evGW@r²SCAN predicts that Zn₃MgSe₄ (space group P-43m) has a calculated largest gap near E_F of 3.072 eV and a calculated energy gap between occupied and unoccupied states of 3.072 eV.
GW (G0W0 from PBE) gives baddeleyite TiO₂ a calculated largest gap near E_F of 3.674 eV and a calculated energy gap between occupied and unoccupied states of 3.674 eV. Experiment gives TiO2 (tetragonal) a band gap of 3.05 eV.
HISS predicts that a neutral O vacancy (site 5 of 6) in a sheet of HBiSe2O6 (30-atom cell) has a calculated largest gap near E_F of 3.832 eV and a calculated energy gap between occupied and unoccupied states of 3.832 eV.
HLE16 gives the point defect Cl_Br in KIBr₂ (space group R-3m) (on 1 of 14 sublattice sites) a calculated largest gap near E_F of 2.017 eV and a calculated energy gap between occupied and unoccupied states of 2.017 eV.
SCAN+rVV10 gives a neutral N vacancy (site 2 of 4) in YScN2 (space group P2/m) (24-atom cell) a calculated largest gap near E_F of 0.425 eV and a calculated energy gap between occupied and unoccupied states of 0.000 eV.
r²SCAN predicts that the neutral point defect Bi_P in CaMg₂PBi (space group P3m1) (simulation box of 45 atoms) has a calculated largest gap near E_F of 1.047 eV and a calculated energy gap between occupied and unoccupied states of 1.047 eV.
HSE06 predicts that the neutral point defect Te_Se in Zn₄SeTe₃ (space group P-43m) (simulation box of 32 atoms) has a calculated largest gap near E_F of 2.122 eV and a calculated energy gap between occupied and unoccupied states of 2.122 eV.
HSE06 predicts that the neutral point defect v_O (site 3 of 4) in Zn₂GeO₄ (space group R-3) (simulation box of 42 atoms) has a calculated largest gap near E_F of 3.109 eV and a calculated energy gap between occupied and unoccupied states of 3.109 eV. Measurements on undoped Zn2GeO4 (R-3) find a band gap of 4.4 eV (powder, diffuse reflectance).
HSE06 predicts that the point defect I_Se in Al₂GeSe (space group I-42d) (on 1 of 10 sublattice sites) has a calculated largest gap near E_F of 1.621 eV and a calculated energy gap between occupied and unoccupied states of 0.000 eV.
HSE06 predicts that the point defect Pt_Ta in pyrochlore Ta₂Ca₂O₇ (on 1 of 8 sublattice sites) has a calculated largest gap near E_F of 3.005 eV, a net spin magnetic moment per cell of 1 μ_B and a largest local magnetic moment (spin contribution) of 0.245 μ_B.
PBEsol predicts that the neutral point defect v_Ba (3-fold site) in HgBa₂AsSb (space group P-1) (simulation box of 30 atoms) has a calculated largest gap near E_F of 0.237 eV and a calculated energy gap between occupied and unoccupied states of 0.000 eV.
DD-RSH-CAM gives Al₆GaN₇ (space group Imm2) a calculated largest gap near E_F of 5.494 eV and a calculated energy gap between occupied and unoccupied states of 5.494 eV.
DD-r²SCANH predicts that a neutral Ga-on-Al antisite (site 1 of 2) in GaAl3Sb4 (space group Pmm2) (32-atom cell) has a calculated largest gap near E_F of 1.407 eV and a calculated energy gap between occupied and unoccupied states of 1.407 eV.
r²SCAN predicts that the neutral point defect Oᵢ in Si₆CGe₅ (space group C222) (simulation box of 24 atoms) has a calculated largest gap near E_F of 0.499 eV and a calculated energy gap between occupied and unoccupied states of 0.499 eV.
HSE06 gives AlGaSc₂N₄ (space group Pm) a calculated largest gap near E_F of 3.786 eV and a calculated energy gap between occupied and unoccupied states of 3.786 eV.
PBE0 gives α-GaCuO₂ a calculated largest gap near E_F of 3.160 eV and a calculated energy gap between occupied and unoccupied states of 3.160 eV. As measured, it has a band gap of 2.55 eV (powder, optical absorption).